Calculated properties

We ran DFT-LDA on CsPdO6Br (P312) and found that its electron band mass is 1.38 m_e.

We ran rev-vdW-DF2 on Y2Sc4In2PN (I4/mmm, #139) and found that its volume per atom is 21.8 A^3/atom.

When HfZr5Rh4Cu2 (I4mm, #107) (biaxial ε_∥ = +4.5%, (110) plane) is calculated with DFT (PBEsol), the volume per atom is 17.3 A^3/atom.

When GaAsS4 (I-4) (at 1.5 GPa) is calculated with r²SCAN0, the computed E_g is 3.60 eV.

When RhPdZn2 (P4/mmm, #123) is calculated with DFT (PBEsol), the bulk modulus B_0 is 186 GPa.

We ran DFT (PBEsol) on rock salt HfN (+0.8% strain applied along the [111] axis) and found that its ρ(300 K) is 11.2 uOhm cm. As measured, unstrained HfN (Fm-3m) has a resistivity of 33 μΩ cm (295 K, handbook value).

We ran DFT (PBEsol) on TiSi4C5 (I-4, #82) ((001) in-plane biaxial strain of +3.6%, no out-of-plane cell relaxation) (remark: without LO-TO splitting) and found that its top zone-centre optical mode is 736 cm⁻¹.

When vacancy-ordered double perovskite Rb2SnCl6 is calculated with r²SCAN+SOC, the volume per atom is 29.3 A^3/atom. Measurements on it find a volume of 28.94 Å³/atom (diffraction).